DFT results

Calculations on SiSbTe₃ (space group R3̄) with MACE-MPA-0+D3(BJ) (machine-learned potential) yield a bulk modulus of 21 GPa.
With MACE-MPA-0 (machine-learned potential), we obtain for AlB2-type calcium disilicide (space group P6/mmm) a volume of 20.3 Å³ per atom. Measurements on CaSi2 (P-3m1) find a volume of 22.25 Å³/atom (diffraction).
With r²SCAN, we obtain for SrIrRh (space group Imma) a volume of 19.0 Å³ per atom.
Calculations on lithium aluminum disulfide (space group P3̄m1) with B1WC yield a calculated smallest direct gap of 4.427 eV.
With GGA-PBEsol, we obtain for ordered HgSn₀.₅Si₀.₅Bi₂ (space group I4̄) a volume of 35.5 Å³ per atom.
Calculations on Cu2HgSiSeS2Te (space group Cm) (-1.5% uniaxial strain along [100], other dimensions held) with HSE (remark: without LO-TO splitting) yield a top optical phonon of 482 cm⁻¹.
Calculations on MgCdZn2Te4 (space group Amm2) with GGA-PBEsol (remark: doubtful) yield a mean electronic relative permittivity of 7.458, a mean lattice thermal conductivity at 300 K of 2.537 W/(m K), a mean lattice thermal conductivity at 300 K with a single isotope of each element of 2.567 W/(m K) and a long-wavelength refractive index (mean over directions) of 2.731.
Calculations on Nb₁₀SnPb (space group C2/m) (under uniaxial strain of -1.5% in the [100] direction) with HSE yield a volume of 18.4 Å³ per atom.
Calculations on Pt₂CuGa₂ (space group P3̄m1) with r²SCAN yield an energy of formation of -0.51 eV per atom.
With r2SCAN+SOC, we obtain for Ca₄La₄IrRu (space group I4/mmm) (remark: doubtful: the cell and its end members may not have kept one structure) an energy of mixing from Ca2La2Ru and Ca2La2Ir in the P4/mmm structure of 5.121 meV/atom.
With r²SCAN, we obtain for TiPdCu2 (space group Pmmn) (on the lattice of TiPdAu2) an electron-phonon coupling constant λ of 0.540 and an electrons' mean free path at 300 K of 3.213 nm.
Calculations on TaAgAl (space group Imma) with r2SCAN+rVV10 yield an energy of formation of -0.01 eV per atom.
Calculations on BaCu₂O₂ (space group I4₁/amd) (at a pressure of 3 GPa) with WC yield a calculated band gap of 1.48 eV.
Calculations on BaMgAg₂Zn (space group Imm2) with HSE yield a volume of 25.4 Å³ per atom.
With PET-OMat-S+D3(BJ) (machine-learned potential), we obtain for RbCdSbBr₃Cl₃ (space group P1) (under uniaxial strain of -1.6% in the [100] direction) a volume of 33.2 Å³ per atom.
With r²SCAN, we obtain for Co₂Fe₃ (space group C2/m) (under biaxial strain of +2.4% in the (001) plane) (remark: without LO-TO splitting) a top optical phonon of 273 cm⁻¹.